Ag₆GeWS₈ (Pm) by DFT (PBEsol) => formation energy per atom -0.24 eV atom⁻¹
ordered Cd₀.₅Hg₀.₅S (F4̄3m) by AM05 => formation energy per atom -0.53 eV atom⁻¹
wurtzite ZnTe (P63mc) by DFT (PBEsol) (remark: doubtful) => mean electronic dielectric constant ε∞ 8.816, directionally averaged long-wavelength refractive index 2.969; vs expt.: ZnTe (F-43m): refractive index = 3.1 (300 K, near band gap, long-wavelength side); ZnTe (sphalerite, F-43m): electronic permittivity = 7.28
ZrTiO4 (P-4m2) by DFT (PBE) (remark: doubtful) => hole effective mass mh* harmonically averaged over directions 1.510 m_0
hcp elemental iron, (0001) biaxial strain, ε = +1.5% by PET-MAD-S 1.6 (machine-learned potential) => volume per atom 10.1 Å3/atom; vs expt.: unstrained Fe (Im-3m): volume = 11.76 Å³/atom (298 K, diffraction)
Si₇C (P4̄3m), (001) biaxial strain, ε = -1.5% by GFN1-xTB (tight binding) => volume per atom 18.6 Å3/atom
SrNi₂As₂O₈ (R3̄) by PBE+U => largest on-site spin moment 1.790 μB
ordered GaP₀.₂₅As₀.₇₅ (Pc) by DFT (PBEsol) => conduction-band effective mass 0.05 m_0; vs expt.: GaP0.25As0.75 (alloy, F-43m): electron mass = 0.15 m_e (5.7e+18 carriers per cm³, 300 K, n-type, reflectivity and Faraday rotation)
Li₃PS₄ (lithium tetrathiophosphate) (I4̄2m), at a pressure of 5 GPa by PET-OMAD-S (machine-learned potential) => frequency of the lowest Γ-point optical mode (negative values denote imaginary frequencies) 79.64 1/cm
Fe₃CoPd₄Ni₄ intermetallic (Pmm2), (001) biaxial strain, ε∥ = +1.6%, ε⊥ = 0 by DFT (PBEsol) => net magnetization 1.20 μB per atom
ordered Zn₀.₅Hg₀.₅I₂ (P4̄m2) by LDA (VWN) => computed minimum direct energy gap 1.334 eV
Pt (platinum) by optB88-vdW => density of states within about 0.2 eV of the Fermi energy 1.918 states/eV per atom, mean Fermi speed 3.942 10⁵ m/s, modulus of rigidity (Hill average) 46.20 GPa, modulus of elasticity (Hill average) 130.3 GPa, C11 276.4 GPa, C12 223.4 GPa; vs expt.: shear modulus = 61 GPa (fcc), Young's modulus = 165 GPa (fcc, 298 K, annealed), C11 = 347 GPa (cubic, single crystal, 298 K), C12 = 250.7 GPa (single crystal, 300 K)
Ba₂LaNbO₆ (barium lanthanum niobium oxide) (P4/mmm), at a pressure of 7.5 GPa by r2SCAN meta-GGA => volume per atom 15.8 Å3/atom; vs expt.: Ba2LaNbO6 (C2/m) at ambient pressure: volume = 15.61 Å³/atom (300 K, diffraction)
bcc titanium by spline MEAM (force field) => energy relative to hcp 111.1 meV/atom
KAlGeO₄ (P31c) by r2SCAN meta-GGA => volume per atom 15.4 Å3/atom
Cd₃Y₂In₃ intermetallic (P6̄m2) by PW91 => computed bandgap 0.00 eV
Th₂PtAu₃ intermetallic (P6̄m2) by r2SCAN meta-GGA => formation energy per atom -0.87 eV atom⁻¹
YScN₂ (yttrium scandium nitride) (P3m1), (0001) biaxial strain, ε = -1% by DFT (PBEsol) => elastic strain energy 3.554 meV/atom, mean in-plane stress (negative in compression) -4.349 GPa
TaPtSe₄ (tantalum platinum selenide) (C2/m), at a pressure of 1 GPa by PBE+D3(BJ) => volume per atom 21.2 Å3/atom
Zn₂SnSiO₆ (R3), (0001) biaxial strain, ε∥ = +3%, ε⊥ = 0 by rigid-ion Morse (force field) => elastic strain energy 23.68 meV/atom, mean in-plane stress (negative in compression) 11.33 GPa
ordered WS₀.₂₅Te₁.₇₅ (Pm) by GLLB-SC (remark: doubtful) => hole effective mass mh* harmonically averaged over directions 0.520 m_0
ZnSnO₂ (zinc tin oxide) (P4/nmm) by rVV10 => formation energy per atom -1.33 eV atom⁻¹
PtNiGeSi (Pmn21), +2.4% biaxial strain in the (100) plane by DFT (PBE) => maximum first-shell Ni–neighbour separation r_max 3.030 Å, strain component in the direction normal to (100) -2.952 %
hcp Ag (P63/mmc), started as hcp by PET-OMAD-S (machine-learned potential) => elastic Debye temperature θD 255.5 K; vs expt.: Ag (Fm-3m): Debye temperature = 225 K (bulk)